DFT results

Fe$_{3}$Pt (I4/mmm, #139) was studied in MACE-MPA-0 (machine-learned potential) (remark: doubtful: it relaxed to a cell whose proportions differ from the given one's by over 8%; without LO-TO splitting), where its top optical phonon equals 228 cm-1.

The neutral Ga vacancy (V$_\text{Ga}$) (site 1 of 3) in Mg$_{2}$NiGa$_{8}$ (P4/mmm, #123) (supercell of 33 atoms) was studied in r2SCAN, where its density of states within about 0.4 eV of the Fermi level equals 0.310 states/eV per atom.

Within HSE06, the neutral Ag vacancy (V$_\text{Ag}$) (10-fold site) in Au$_{8}$Ag$_{3}$Ga$_{2}$ (Cmmm, #65) (supercell of 26 atoms) is found to have a density of states within about 0.4 eV of the Fermi level of 0.258 states/eV per atom.

Within HSE06, YbPd$_{2}$Pt (P4/mmm, #123) is found to have a volume of 17.3 Å³/atom.

Within r2SCAN+SOC, La$_{6}$NSe$_{3}$S$_{2}$ (C2/m, #12) is found to have a density of states within about 0.4 eV of the Fermi level of 0.418 states/eV per atom.

A Rh-on-Co substitution (Rh$_\text{Co}$) (site 5 of 6) in Ru$_{3}$Co$_{6}$Cu$_{5}$ (P3m1, #156) (x_Rh = 16.7%) was studied in LDA (remark: doubtful), where its density of states within about 0.4 eV of the Fermi level equals 1.082 states/eV per atom, its spin polarisation near the Fermi level equals -13.78 %, its net spin moment of the cell equals 5.125 μB and its largest spin moment on one atom equals 1.580 μB.

Within PBEsol+SOC, a Ru-on-In substitution (Ru$_\text{In}$) in delafossite copper indium oxide (R-3m, #166) (1 in every 7 substituted) (remark: doubtful: the moment doesn't fit the electron count, so bands are partly filled on this k-mesh) is found to have a net spin moment of the cell of 0.694 μB, a largest spin moment on one atom of 0.558 μB and a largest orbital moment on one atom, in size of 0.074 μB.

Ti$_{4}$N (Pm-3m, #221) was studied in PBEsol, where its Poisson's ratio (Hill average) equals 0.275, its longitudinal speed of sound in a polycrystal equals 7.727 km/s, its transverse speed of sound in a polycrystal equals 4.308 km/s and its elastic Debye temperature equals 592.7 K.

A freestanding sheet of SnSi$_{4}$C$_{3}$Ge$_{2}$ (Imm2, #44) (2 layers thick) was studied in LDA (remark: doubtful), where its work function equals 4.39 eV.

The neutral Sb vacancy (V$_\text{Sb}$) (next to 4 In) in In$_{5}$Al$_{2}$P$_{4}$Sb$_{3}$ (Cm, #8) (42-atom cell, μ$_{i}$ = μ$_{i}$(pure element)) was studied in rev-vdW-DF2 (remark: doubtful: it includes the strain energy of another functional's geometry), where its defect formation energy equals 0.93 eV.

Within BEEF-vdW, a freestanding sheet of HfSTe (P2/m, #10) (2 layers thick) is found to have a work function of 5.20 eV.

SrLa$_{2}$S$_{2}$F$_{4}$(100) (I4/mmm, #139) (4.0 Å thick layer) was studied in HSE06, where its computed band gap equals 4.42 eV.

Ta$_{2}$Ti$_{3}$C$_{5}$ (Immm, #71) was studied in r2SCAN, where its volume equals 10.6 Å³/atom.

LaSi$_{2}$TaO$_{8}$ (I-4, #82) was studied in MN12-SX, where its computed widest gap near the Fermi level equals 4.896 eV and its computed gap between filled and empty levels equals 4.896 eV.

The (110) surface of Ta2Ru3IrAl2 (P4mm) (6.5 Å film) was studied in r2SCAN, where its density of states within about 0.2 eV of the Fermi level equals 0.582 states/eV per atom.

A sheet of Sb2OSSe (C2/m) (2 layers) was studied in rVV10, where its electron affinity equals 3.86 eV.

A P-on-S substitution (P$_\text{S}$) (site 3 of 4) in RbSbS$_{2}$ (P-1, #2) (1 in every 16 substituted) was studied in PBEsol+D3(BJ), where its net spin moment of the cell equals 1 μB and its largest spin moment on one atom equals 0.213 μB.

Within r2SCAN+SOC, a Cd-on-In substitution (Cd$_\text{In}$) (site 2 of 5) in In$_{5}$AlPSb$_{5}$ (P1, #1) (1 in every 20 substituted) (remark: doubtful: it includes the strain energy of another functional's geometry) is found to have a substitution energy of 0.35 eV.

When HfS2 (P-3m1) is measured, the band gap is 1.7 eV. 1T-hafnium disulfide was studied in HSE06+D3(BJ), where its computed band gap equals 1.86 eV.

Within LDA, the (001) surface of Mn4GeS8 (F-43m) (4.6 Å film) (remark: doubtful: it includes the strain energy of another functional's geometry) is found to have a surface energy of 0.43 J/m2.

Within PBEsol, neutral Ga on the Al site (Ga$_\text{Al}$) (site 3 of 3) in GaAl$_{5}$As$_{6}$ (Pmm2, #25) (24-atom cell, μ$_{i}$ = μ$_{i}$(pure element)) is found to have a defect formation energy of 0.26 eV.

Lu substituting for Hf in Hf2Si (I4/mcm) (1 in 16) was studied in PBEsol, where its substitution energy equals 0.68 eV.

Within optB88-vdW, the (0001) surface of Y2Pd6B (R-3m) (18.5 Å film) is found to have a density of states within about 0.2 eV of the Fermi level of 0.470 states/eV per atom.

Within r2SCAN, neutral Au on the Cu site (Au$_\text{Cu}$) in AuCu$_{2}$Zn (P4/mmm, #123) (32-atom cell, μ$_{i}$ = μ$_{i}$(pure element)) is found to have a defect formation energy of 0.09 eV.